Computed values

Ba2CdTe3 (barium cadmium telluride) in Pnma, orthorhombic / r2SCAN+rVV10 / mean electron effective mass: 0.44 m_e
SrAcAlO4 (strontium actinium aluminum oxide) in I4mm, tetragonal / an optimally tuned hybrid (PBE-based) / tuned share of exact exchange at short range: 28.3 % / spread of the Wannier function that it's tuned on: 1.26 Å²
Al12Sr8O21Te2 in Cm, monoclinic / r2SCAN / density: 3.35 g/cm³ / energy above competing phases: 53 meV/atom / cohesive energy: 5.83 eV/atom
YTe5 (yttrium telluride) in P4/nmm, tetragonal / r2SCAN+rVV10 / share of sunlight that a flat surface absorbs: 32 % / plasmonic quality −ε1/ε2 at 633 nm: 2.23 / reflectance at 633 nm: 71 %
RbCsCl2F2 in I4mm, tetragonal / r2SCAN / net magnetic moment: 0.00 μB/atom
alpha-GaAgO2 in R-3m, rhombohedral, temperature: 300 / self-consistent phonons (a learned potential corrected by r2SCAN, on DFT's structure as the potential relaxed it when warm) / lowest static frequency in the superlattice at 300 K by SCPH in a potential corrected to r2SCAN: 27 cm⁻¹ / static frequency of the softest mode that doubles the cell at 300 K by SCPH in a potential corrected to r2SCAN: 27 cm⁻¹ / static frequency of the lowest optical mode at Γ at 300 K by SCPH in a potential corrected to r2SCAN: 77 cm⁻¹ / static frequency of the lowest optical mode at Γ, if it's polar, at 300 K by SCPH in a potential corrected to r2SCAN: 77 cm⁻¹ / anharmonicity σ at 300 K by SCPH in a potential corrected to r2SCAN: 0.23 / volume at 300 K by SCPH in a potential corrected to r2SCAN: 12.10 Å³ per atom; vs expt.: GaAgO2 (Pna21): volume 13.59 Å³/atom (293 K, diffraction)
SnNaTeI in Pmm2, orthorhombic, gap: G0W0, wavelength: 1064, thickness: 500 / r2SCAN+rVV10 / theoretical Kane energy of the transition across the least direct gap: 2.42 eV
LuScW2N6 in C2/c / r2SCAN+rVV10 / volume: 13.8 Å³/atom
intermetallic MgHgPb in P4mm, tetragonal / r2SCAN / share of sunlight that a flat surface absorbs: 18 % / plasmonic quality −ε1/ε2 at 532 nm: 1.79 / reflectance at 532 nm: 83 % / transmittance of daylight through a film 10 nm thick: 15 % / contrast of the reflectance between polarisations at 532 nm: 3 points / ratio of the second-greatest to the greatest of the three principal plasma energies: 1
ScI3Cl2 in C2/m, monoclinic / r2SCAN+rVV10 / theoretical band gap: 0.58 eV
ThPt3B (thorium platinum boride) in P4mm, tetragonal / PBEsol / logarithmic mean energy of the phonons that couple: 14.0 meV / London penetration depth without defects: 53 nm / coherence length without defects: 928 nm / product of λ and the phonons' mean square energy: 260 meV²
KBeNbO4 in Pna21 / r2SCAN / formation energy: -2.72 eV/atom